| compound | space group | case | observed | theory | remark | computed minimum vertical band gap [eV] |
|---|---|---|---|---|---|---|
| ordered Cd0.2Zn0.8S0.8Te0.1Se0.1 | Pm, No. 6 | -0.75% uniaxial strain along [100] | - | DFT-PBEsol | - | 0.600 |
| ordered Sc0.5Ga0.5N | P3m1, No. 156 | on the lattice of AlGaN2 | - | GW (G0W0 from PBE) | - | 4.391 |
| orthorhombic SiSe2 | - | +1% biaxial strain in the (100) plane, other dimensions held | - | HSE06@PBE | - | 2.926 |
| wurtzite ZnS | P63mc, No. 186 | -3% uniaxial strain along [11-20] | unstrained ZnS (2H, P63mc): band gap = 3.91 eV (2 K, gap at Gamma) | HSE06@PBE | - | 3.352 |
| CdZnSnO4 | Imma | - | - | HSE06@PBE | - | 1.741 |
| ordered Mg0.5Zn0.5ZrO3 | Cm, No. 8 | - | - | HSE06@PBE | - | 4.837 |
| PtO2 | - | two-dimensional crystal | - | DFT-HSE06 | - | 3.859 |
| ordered In0.5Al0.5P | R3m, No. 160 | at 8 GPa | In0.5Al0.5P (zincblende random alloy, F-43m): smallest direct gap = 2.6 eV (film, low-temperature optical absorption) | DFT-PBE | - | 1.981 |
| ordered Sc0.5Al0.5N | P3m1, No. 156 | - | - | GW (G0W0 from PBE) | - | 4.481 |
| beta-Si3N4 | - | -2.25% biaxial strain in the (10-10) plane | unstrained Si3N4 (c (cubic), Fd-3m): band gap = 4.8 eV | DFT-r2SCAN | - | 5.445 |
| MgGeN2 | P3m1 | - | MgGeN2 (Pna21): band gap = 4.28 eV (film, optical transmittance) | GW (G0W0 from PBE) | - | 1.305 |
| SnPb2Se2Te | P-3m1, No. 164 | - | - | DFT-PBEsol | doubtful: the gap is so narrow that the bands may be crossed or inverted | 0.017 |
| ordered Hf0.25Zr0.75Se2 | Pmm2, No. 25 | - | - | HSE06@PBE | - | 1.379 |
| Mg4H7F | Amm2 | -1.5% uniaxial strain along [010], other dimensions held | - | DFT-PBE | - | 4.795 |
| ScGe2SbTe5 | P3m1, No. 156 | - | - | PBE0 | - | 1.268 |
| half-Heusler LiMgBi | F-43m | - | band gap = 0.4 eV (antifluorite type) | HSE06@PBE | - | 1.331 |